First-principles data

crystal; functional; computed smallest direct gap [eV]; measured
gamma-nitrogen (N); evGW@r²SCAN; 15.00; N2 (Pa-3): optical gap 8.5 eV (film, 6 K, VUV absorption)